BiAs3Se3Te3, sheet, on the lattice of BiSb3Se3Te3
functional: DFT (r2SCAN)
electron affinity: 4.98 eV

In$_{3}$PAs$_{2}$ (#44)
functional: DFT (PBE)
energy of formation: -0.25 eV per atom

HfZr$_{3}$O$_{8}$ (#115), (001) in-plane biaxial strain of -1.6%
functional: DFT (PBEsol)
energy relative to the unstrained cell: 10.78 meV/atom
mean in-plane stress, positive in tension: -9.718 GPa

SnSi$_{4}$C$_{5}$ (#119)
functional: PBE0
calculated band gap: 2.64 eV

MoSTe (#216), with the lattice vectors of SnSTe
functional: DFT (PBE)
remark: doubtful
density of states within about 0.4 eV of the Fermi level: 0.864 states/eV per atom

ZrPCl (#156), (0001) in-plane biaxial strain of +1.2%
functional: GW (G0W0 from PBE)
calculated smallest direct gap: 2.623 eV

WMoS$_{2}$Te$_{2}$ (#6)
functional: PBE+D3(BJ)
density of states within about 0.4 eV of the Fermi level: 0.321 states/eV per atom

orthorhombic barium titanate, biaxially strained by +2.4% in the (100) plane, cell otherwise fixed
functional: DFT (PBE)
remark: without LO-TO splitting
top optical phonon: 588 cm⁻¹
experimental value: unstrained BaTiO3 (Amm2): highest zone-centre phonon = 532 cm⁻¹ (Raman scattering)

antimony (#221), under 1 GPa pressure
functional: DFT (r2SCAN)
bulk modulus: 69 GPa
experimental value: Sb (R-3m) at ambient pressure: bulk modulus = 36.9 GPa (piston displacement)

InLiO (#123)
functional: DFT (PBEsol)
volume: 13.2 Å³ per atom

Sn$_{3}$Si (#156)
functional: DFT (PBEsol)
volume: 30.7 Å³ per atom

Al$_{3}$P$_{3}$N$_{8}$ (#166)
functional: DFT (PBE)
calculated smallest direct gap: 0.562 eV

ZrNbN$_{2}$ (#187), +1.5% strain applied along the [11$\bar{2}$0] axis
functional: PET-OMat-S (machine-learned potential)
remark: without LO-TO splitting
top optical phonon: 629 cm⁻¹

MnNiAlO$_{4}$ (#74)
functional: PBE+U
energy of formation: -2.22 eV per atom

GaAl$_{2}$SbAs$_{2}$ (#156)
functional: DFT (PBE)
energy of formation: -0.31 eV per atom

Mg2Pb3Se5 (I4/mmm)
functional: optB88-vdW
calculated band gap: 0.70 eV

GeSnSe4, sheet, +1.6% biaxial strain in its plane
functional: SevenNet-l3i5+D3(BJ) (machine-learned potential)
energy relative to the unstrained cell: 4.706 meV/atom
mean in-plane stress, positive in tension: 1.120 N/m

GeSb$_{2}$Se$_{4}$ (#166)
functional: r2SCAN+rVV10
remark: doubtful
density of states within about 0.2 eV of the Fermi level: 0.328 states/eV per atom

Mn$_{3}$NiAs$_{2}$O$_{9}$ (#5)
functional: PBE+U
volume: 13.1 Å³ per atom

Cu$_{2}$GaAlO$_{4}$ (#164), +2% strain applied along the [0001] axis
functional: PET-MAD-S 1.6+D3(BJ) (machine-learned potential)
volume: 10.4 Å³ per atom

Sn$_{3}$S$_{2}$Se (#164)
functional: DFT (r2SCAN)
bulk modulus: 56 GPa

TaN (P-6m2), on the lattice of VN
functional: PET-OMat-S (machine-learned potential)
shear modulus (Hill average): 400.6 GPa
Young's modulus (Hill average): 1041 GPa
elastic constant C11: 1242 GPa
elastic constant C12: 594.5 GPa
elastic constant C13: 625.5 GPa
elastic constant C33: 1672 GPa
experimental value: unstrained TaN (hcp): Young's modulus = 575.6 GPa

Co3Fe (Pm-3m)
functional: SevenNet-l3i5 (machine-learned potential)
shear modulus (Hill average): 74.45 GPa
Young's modulus (Hill average): 200.0 GPa
elastic constant C11: 253.2 GPa
elastic constant C12: 192.6 GPa
elastic constant C44: 133.7 GPa
Poisson's ratio (Hill average): 0.343

B$_{5}$P$_{2}$As$_{2}$Sb (#44)
functional: DFT (PBEsol)
calculated smallest direct gap: 0.308 eV

Ta$_{2}$VN$_{3}$ (#143)
functional: DFT (r2SCAN)
energy of formation: -1.30 eV per atom

YbSi (#63), -0.8% strain applied along the [100] axis
functional: DFT (r2SCAN)
lattice constant a: 4.457 Å
lattice constant b: 10.56 Å
lattice constant c: 3.874 Å
density: 7.326 g/cm³
mean distance to the nearest neighbour: 2.734 Å
shortest distance from Si to its first shell of neighbours: 2.425 Å
experimental value: YbSi (Cmcm): a = 4.19, c = 3.77 Å (on the paper's own axes); unstrained YbSi (Cmcm): density = 8.169 g/cm³ (X-ray)

W2TeO9 (P4/mmm)
functional: DFT (r2SCAN)
volume: 13.6 Å³ per atom

Ti$_{3}$GeO$_{8}$ (#8), (100) in-plane biaxial strain of -1.5%
functional: DFT (PBEsol)
longest distance from Ti to its first shell of neighbours: 2.047 Å
strain normal to the (100) plane: 2.079 %

double perovskite Cs$_{2}$CuBiCl$_{6}$ (#225), under 2 GPa pressure
functional: SevenNet-l3i5 (machine-learned potential)
lowest optical phonon at the zone centre (negative if imaginary): 38.50 cm⁻¹

WSSe (#187), biaxially strained by +4.5% in the (0001) plane, cell otherwise fixed
functional: PBE+D3(BJ)
calculated smallest direct gap: 1.046 eV
experimental value: WSSe (alloy, P63/mmc): optical gap = 1.77 eV (1 layer, micro-photoluminescence peak)

Sr2NF (R-3m)
functional: optB88-vdW
shear modulus (Hill average): 40.55 GPa
Young's modulus (Hill average): 100.2 GPa
elastic constant C11: 134.5 GPa
elastic constant C12: 35.21 GPa
elastic constant C13: 35.47 GPa

double perovskite Sr$_{2}$ZnTeO$_{6}$ (#87)
functional: DFT (PBEsol)
density: 6.142 g/cm³
mean distance to the nearest neighbour: 2.080 Å
lattice constant a: 5.560 Å
lattice constant c: 8.118 Å
mean distance from the Zn site to its 4 nearest neighbours: 2.062 Å